Simulation summary

* CrF3 [R-3c], neutral Cr interstitial, 32-atom cell: PBEsol maximum host-atom displacement 0.169 angstrom
* InAl2P2As [Imm2, No. 44], (010) slab, 12.0 Å film: PBEsol IP 5.23 eV
* L12 ZrIr3: PET-OMat-S (machine-learned potential) cell volume per atom 15.7 Å3/atom [experiment: volume 15.33 Å³/atom (diffraction)]
* NbWS4 [Cm], sheet, 2 layers: PBE+D3(BJ) cleavage energy 0.61 J/m²
* ordered MgSe0.75Te0.25 [Cm, No. 8], (010) slab, 8.6 Å film: PET-OMat-S+D3(BJ) (machine-learned potential) surface energy per unit area 0.52 J/m²
* Sb2SSeI2 [Pmn2_1, No. 31]: PBE+D3(BJ) lattice parameter a 4.082 angstrom, b-axis lattice constant 8.550 angstrom, unit-cell edge length c 10.25 angstrom
* germanium phosphide (GeP) [C2/m, No. 12], nanosheet, 2 layers: PBE+D3(BJ) directionally averaged hole effective mass (harmonic mean) 0.421 m₀
* ordered AuZn0.25Cd0.75 [R-3m, No. 166]: PBE (remark: doubtful: it includes the strain energy of another functional's geometry) E_form -0.08 eV atom⁻¹
* MgI2O6 [P3]: HSE06@PBE computed widest band gap in the vicinity of the Fermi level 4.609 eV, computed occupied-unoccupied gap 4.609 eV
* ordered ZnSe0.5Te0.5 [P3m1, No. 156], (11-20) slab, 8.4 Å film: HSE06@PBE computed smallest direct gap 2.619 eV [experiment: bulk ZnSe0.5Te0.5 (alloy, F-43m): band gap 2.12 eV]
* WMo2Si6 [C222, No. 21]: PET-OMAD-S (machine-learned potential) modulus of rigidity (Hill average) 134.3 GPa, Young's modulus E in the Hill approximation 331.0 GPa, polycrystalline Poisson's ratio ν (Hill average) 0.233, polycrystalline longitudinal sound velocity 7.129 km/s, vt (polycrystal) 4.209 km/s, elastic Debye temperature θD 586.8 K
* bcc indium, (111) slab, 8.8 Å film: PBE average nearest-neighbour interatomic distance 3.237 angstrom, z_max − z_min of the slab's atomic positions 7.325 angstrom, closest atom–atom distance 3.204 angstrom
* rock salt barium selenide, (110) slab, 9.4 Å film: HSE06@PBE computed smallest direct gap 2.888 eV [experiment: bulk BaSe (NaCl type, Fm-3m): smallest direct gap 3.66 eV (single crystal, 2 K, direct gap at X point)]
* arsenopyrite iron sulfarsenide, (010) slab, 11.2 Å film: PBEsol (remark: doubtful) surface energy per unit area 1.48 J/m²
* MnB2 [P6/mmm]: SevenNet-0 (machine-learned potential) (remark: not the ground state) cell volume per atom 7.5 Å3/atom [experiment: volume 7.92 Å³/atom (diffraction)]
* 1T-platinum diselenide [P-3m1, No. 164], nanosheet, 2 layers: rev-vdW-DF2 electron affinity χ 4.61 eV